First-principles data

compound & symmetry & theory & Mn²⁺ emission energy [eV] \\
\hline
SrCdZnF₆ & No. 41 & a hybrid's calculation of manganese's light (HSE06 ΔSCF on r²SCAN+U's structure, scaled to measurement) & 2.20 \\